Calculated properties

Q: What does LDA give for ordered SnS1.25Se0.75 [P3m1, no. 156]?
A: The V/N is 22.8 A^3/atom.

Q: What does GFN1-xTB (tight binding) give for ordered In0.5Ga1.5O3 [R3, no. 146] (+3% (0001) biaxial strain)?
A: The V/N is 11.5 A^3/atom.

Q: What does PBE give for ordered Hf0.5Zr0.5O2 [P-4m2, no. 115] (+1% uniaxial strain parallel to [001])?
A: The V/N is 11.5 A^3/atom.

Q: What does r2SCAN give for L12 Ni3Pt [Pm-3m]?
A: The V/N is 11.9 A^3/atom.

Task: estimate the PET-OMAD-S (machine-learned potential) result for xenotime-type LuAsO4.
Answer: V/N 13.1 A^3/atom
In the lab, it shows a volume of 12.53 Å³/atom (diffraction).

Task: estimate the PBE result for Rb3Cl2Br [P-3m1, no. 164].
Answer: V/N 33.8 A^3/atom

Q: What does PET-OMAD-S (machine-learned potential) give for BaCa3S [Pm-3m, no. 221]?
A: The V/N is 36.7 A^3/atom.

Task: estimate the PBE result for AlSc2N3 [I4/mmm, no. 139] (+1% uniaxial strain parallel to [110]).
Answer: V/N 10.7 A^3/atom

Q: What does PET-OMAD-S+D3(BJ) (machine-learned potential) give for ordered AlP0.5As0.5 [R3m, no. 160] (-3.6% (11-20) biaxial strain)?
A: The V/N is 20.1 A^3/atom.

Q: What does PBE+rVV10L give for ordered W0.5Mo0.5Se2 [P-6m2, no. 187]?
A: The V/N is 20.8 A^3/atom.

Task: estimate the PBE+D3(BJ) result for ReMo2SnS8 [P3m1, no. 156].
Answer: V/N 18.4 A^3/atom

Task: estimate the PBE result for KMnS2 [C2/c].
Answer: V/N 24.9 A^3/atom

Q: What does rVV10 give for ordered Cd0.5Zn0.5Cl2 [P2/m, no. 10]?
A: The V/N is 23.4 A^3/atom.

Task: estimate the PBE result for cubic perovskite TiSrO3.
Answer: V/N 12.2 A^3/atom
Measurements on TiSrO3 (Pm-3m) find a volume of 11.91 Å³/atom (diffraction).

Q: What does r2SCAN give for CsCl-type TlCl?
A: The V/N is 28.1 A^3/atom.
As measured, it has a volume of 29.68 Å³/atom (diffraction).

Q: What does PET-MAD-S 1.6 (machine-learned potential) give for CuTa [R-3m, no. 166] (+1.5% (0001) biaxial strain)?
A: The V/N is 15.6 A^3/atom.

Q: What does PBE give for Sn2Ni3Sb2 [C2/m, no. 12] (+1% (001) biaxial strain)?
A: The V/N is 18.9 A^3/atom.

Q: What does PET-OMat-S (machine-learned potential) give for InAl2As3 [Cmc21]?
A: The V/N is 25.3 A^3/atom.

Q: What does PBEsol give for NbSiC2 [P3m1, no. 156]?
A: The V/N is 12.2 A^3/atom.

Task: estimate the PET-OMat-S (machine-learned potential) result for Mg2CdZnO4 [P3m1] (P3m1 order with 30% unlike pairs).
Answer: V/N 13.4 A^3/atom

Task: estimate the PET-MAD-S 1.6 (machine-learned potential) result for Pb5Sn3Si4 [P3m1, no. 156] (remark: doubtful: it relaxed to a cell whose proportions differ from the given one's by over 8%).
Answer: V/N 31.1 A^3/atom

Q: What does PBEsol give for TaBiSr2O6 [Amm2, no. 38]?
A: The V/N is 23.1 A^3/atom.

Task: estimate the rev-vdW-DF2 result for ReWSTe3 [P3m1, no. 156].
Answer: V/N 23.5 A^3/atom

Q: What does PBE give for AlScLa2O6 [R-3, no. 148]?
A: The V/N is 12.3 A^3/atom.